Crystal; Symmetry; Case; Method; Formation energy [eV/atom]; measured
TiRuAs; Ima2; -; r2SCAN+rVV10; -0.81; -
Cl2 Ti1; No. 166; -; HSE06+D3; -1.84; Cl2 Ti1 (P-3m1): formation enthalpy = -513.8 kJ/mol (298 K)
Fe1 Ge1 Li2 O4; No. 8; -; r2SCAN+U; -1.96; -
CaRh2B2; Fddd; -; r2SCAN; -0.70; -
Cs1 Fe2 O4; No. 5; -; r2SCAN+U; -1.48; -
LiNiO2; I41/amd; -; r2SCAN+U; -1.49; LiNiO2 (R-3m): formation enthalpy = -593.2 kJ/mol (powder, 298 K, high-temperature oxide melt drop solution calorimetry)
Cu3 K1 Te2; No. 12; -; r2SCAN; -0.40; -
LuAgOSe; P4/nmm; -; r2SCAN+rVV10; -2.12; -
Ba1 Ca1 O4 Th1; No. 26; -; r2SCAN; -3.43; -
O3 Sc2; No. 15; spin-unpolarized; PBE; -3.45; O3 Sc2 (Ia-3): formation enthalpy = -1906.7 kJ/mol (298 K)
Ni2Fe3F10; C2/m; -; r2SCAN+U; -2.42; -
Ni19O21; C2/m; -; r2SCAN+U; -1.11; -